Simulation summary

cerium monosilicide (CeSi) in Pnma, No. 62
functional: BEEF-vdW
enthalpy of formation: -0.7 eV atom⁻¹

pyrite-type SiAs2 in Pa-3
functional: PBE0
enthalpy of formation: 0.0 eV atom⁻¹
observed: SiAs2 (Pbam): formation enthalpy -11.1 kJ/mol, or -0.03835 eV/atom (298 K, direct synthesis drop calorimetry)

half-Heusler NiTiSb
functional: revPBE+D3
enthalpy of formation: -0.5 eV atom⁻¹

Li2GeO3 in Cmc21
functional: revPBE+D3
enthalpy of formation: -2.0 eV atom⁻¹

CaC2-type lanthanum dicarbide
functional: r2SCAN+D4
enthalpy of formation: -0.3 eV atom⁻¹
observed: formation enthalpy -17 kcal/mol, or -0.246 eV/atom (298 K)

mercuric sulfate (HgSO4) in Pmn21, No. 31
functional: revPBE
remark: it relaxed far from the starting structure
enthalpy of formation: -0.8 eV atom⁻¹
observed: formation enthalpy -704.2 kJ/mol (orthorhombic, 298 K)

lithium zinc nitride (LiZnN) in F-43m, No. 216
functional: optB86b-vdW
enthalpy of formation: -0.4 eV atom⁻¹
observed: formation enthalpy -137 kJ/mol (powder, high-temperature oxide melt drop solution calorimetry)

intermetallic Rh2TiSn in I4/mmm, No. 139
functional: r²SCAN
enthalpy of formation: -0.8 eV atom⁻¹